DFT results

Crystal; Symmetry; Case; Theory; Remark; Result; expt.
Mg₄La₂NiAu; No. 38; -; PBEsol; -; "density of states within about 0.2 eV of the Fermi level 0.572 states/eV per atom; shear modulus (Hill average) 26.08 GPa; Young's modulus (Hill average) 67.84 GPa; Poisson's ratio (Hill average) 0.300; longitudinal speed of sound in a polycrystal 3.998 km/s; transverse speed of sound in a polycrystal 2.135 km/s"; -
WCl₃Br; No. 12; I_Cl center (2-fold site), dopant: I, 4.17%; GW (G₀W₀@r2SCAN); doubtful; "calculated widest gap near the Fermi level 1.222 eV; calculated gap between filled and empty levels 1.222 eV"; -
tetragonal diiron boride; -; -; PBEsol+U+SOC; -; "density of states within about 0.4 eV of the Fermi level 0.327 states/eV per atom; largest spin moment on one atom 2.816 μB; largest orbital moment on one atom, in size 0.268 μB"; ordered moment 1.9 μB (tetragonal CuAl2-type, for Fe)
Ba4SrMg3Si4; Pm; -; r2SCAN; -; elastic Debye temperature 227.4 K; -